| formula | space group | theory | volume per atom [Å^3/atom] | measured |
|---|---|---|---|---|
| Ir2Sc | P6_3/mmc, #194 | r2SCAN | 16.6 | Ir2Sc (Fd-3m): volume 16.53 Å³/atom (diffraction) |